Calculations on Na2PtI6 [R-3] (-1.5% strain applied along the [11-20] axis) with r2SCAN+D3(BJ) yield a cell volume per atom of 34.7 A^3/atom.
With MACE-MPA-0 (machine-learned potential), we obtain for Na2YAgI5Br [P1] a cell volume per atom of 39.9 A^3/atom.
With r²SCAN, we obtain for TaNi6Cd [P4/mmm] a cell volume per atom of 12.2 A^3/atom.
With GGA-PBEsol, we obtain for ordered Zn0.25Cd0.75Se0.25Te0.75 [R3m] a cell volume per atom of 31.1 A^3/atom.
With GGA-PBEsol, we obtain for Cu2AgAlS4 [I-42m] a cell volume per atom of 18.7 A^3/atom.
Calculations on TiNb2Al9 [Fmmm] with r2SCAN+SOC yield a cell volume per atom of 15.7 A^3/atom.
Calculations on ordered In0.5Ga1.5NAs [R3m] with r²SCAN yield a cell volume per atom of 17.9 A^3/atom.
With r2SCAN+rVV10, we obtain for SnMgSe2 [P63mc] a cell volume per atom of 28.1 A^3/atom.
Calculations on Mg2SiSe4 [Fd-3m] (at 1.5 GPa) with PBEsol+U yield a cell volume per atom of 21.5 A^3/atom.
Calculations on Mg3HgZn2S2Se4 [P1] with GGA-PBEsol yield a cell volume per atom of 24.0 A^3/atom.
Calculations on Hf4RhZn [P4/mmm] with SG4 yield a cell volume per atom of 18.6 A^3/atom.
Calculations on TiAl3-type TaPd3 (ε_biax = +3% in the (001) plane) with CHGNet 0.3.0 (machine-learned potential) yield a cell volume per atom of 15.8 A^3/atom. In experiments on unstrained TaPd3 (I4/mmm), the volume is 15.01 Å³/atom (diffraction).
Calculations on YMn2Si2 [I4/mmm] with PET-OMat-S (machine-learned potential) yield a cell volume per atom of 15.6 A^3/atom.
Calculations on ScGaAl2N4 [P-42m] (-3% uniaxial strain along [001]) with r²SCAN yield a cell volume per atom of 11.6 A^3/atom.
With r²SCAN, we obtain for Nb4C3 [C2/m] a cell volume per atom of 12.6 A^3/atom.
With GGA-PBEsol, we obtain for Ti3WPd2 [Cmmm] (at 1.5 GPa) a cell volume per atom of 15.1 A^3/atom.
With DFT-LDA, we obtain for C4S6 [P21/c] a cell volume per atom of 16.9 A^3/atom. In experiments on it, the volume is 19.62 Å³/atom (293 K, diffraction).
With HSE, we obtain for ε-Hf3N2 a cell volume per atom of 13.9 A^3/atom.
With HISS, we obtain for PbSiGe2 [Pmm2] a cell volume per atom of 25.5 A^3/atom.
With HSE, we obtain for Pt4AgTiCu4 [Pmmm] (at 5 GPa) a cell volume per atom of 13.8 A^3/atom.
Calculations on TiTaPd2Si2 [Amm2] with rVV10 yield a cell volume per atom of 15.7 A^3/atom.
With DFT-LDA, we obtain for CsIO3 [R3m] a cell volume per atom of 18.4 A^3/atom. Measurements on it find a volume of 20.37 Å³/atom (296 K, diffraction).
With rVV10, we obtain for N2SeS2O2 [C2/c] (at 2 GPa) a cell volume per atom of 16.0 A^3/atom.
Calculations on MgInNO [Pmc21] with SevenNet-l3i5 (machine-learned potential) yield a cell volume per atom of 14.5 A^3/atom.